Simulation summary

| compound | space group | system | method | remark | volume [Å³ per atom] | experiment |
|---|---|---|---|---|---|---|
| VWCN | R3m | -2% uniaxial strain along [0001] | GGA-PBEsol | - | 9.5 | - |
| cubic LiH | Fm-3m, No. 225 | uniaxial strain ε = -0.8% along [111] | PBEsol+D3(BJ) | - | 7.2 | unstrained LiH (Fm-3m): volume = 8.16 Å³/atom (diffraction) |
| HfZrSi2O8 | I-4 | - | MACE-MPA-0+D3(BJ) (machine-learned potential) | - | 9.9 | - |
| trigonal WSnTe4 | P3m1, No. 156 | - | rev-vdW-DF2 | - | 28.5 | - |
| hexagonal MnCoGe | P6_3/mmc, No. 194 | - | r2SCAN meta-GGA | doubtful | 12.7 | - |
| orthorhombic W2MoCrC4 | Pmm2, No. 25 | - | GGA-PBEsol | - | 9.8 | - |
| Sn2N2S | P63/mmc | - | PET-MAD-S 1.6 (machine-learned potential) | - | 14.9 | - |
| hexagonal Zr10Al3Sb3 | P-62m, No. 189 | (0001) biaxial strain, ε = +2.4% | GGA-PBE | - | 22.6 | - |
| D03 Fe3Ga | Fm-3m, No. 225 | - | r2SCAN meta-GGA | - | 12.1 | Fe3Ga (Pm-3m): volume = 12.67 Å³/atom (diffraction) |
| rhombohedral La2WS6 | R-3, No. 148 | pressurized to 1.5 GPa | PET-OMAD-S (machine-learned potential) | - | 21.5 | - |
| chalcopyrite MgSiN2 | - | pressurized to 5 GPa | GGA-PBE | - | 10.5 | - |
| hexagonal SbNbC2 | P6_3mc, No. 186 | - | rev-vdW-DF2 | - | 18.8 | - |